Pb3Zn3V2TeO14 (P321): calculated and measured properties

Lattice constant c
- calculated, r²SCAN: 5.19 Å
- measured: 5.186 Å (trigonal, X-ray diffraction)

Lattice constant a
- calculated, r²SCAN: 8.636 Å
- measured: 8.608 Å (trigonal, X-ray diffraction)

Density
- calculated, r2SCAN+rVV10: 6.42 g/cm³
- calculated, r²SCAN: 6.3 g/cm³
- calculated, HSE06: 6.18 g/cm³
- measured: 6.374 g/cm³ (trigonal, polycrystal, X-ray density)
- measured: 6.343 g/cm³ (trigonal, X-ray density, X-ray diffraction)

Volume
- calculated, r2SCAN+rVV10: 14.29 Å³/atom
- calculated, r²SCAN: 14.58 Å³/atom
- calculated, HSE06: 14.84 Å³/atom
- measured: 14.47 Å³/atom (293 K, diffraction)

Band gap
- calculated, DD-r2SCANH with spin-orbit coupling: 4.85 eV
- calculated, HSE06: 4.31 eV
- calculated, GW (G0W0 from r2SCAN): 4.83 eV
- calculated, r2SCAN+rVV10: 3.37 eV
- calculated, r²SCAN: 3.49 eV
- measured: 3.68 eV (trigonal)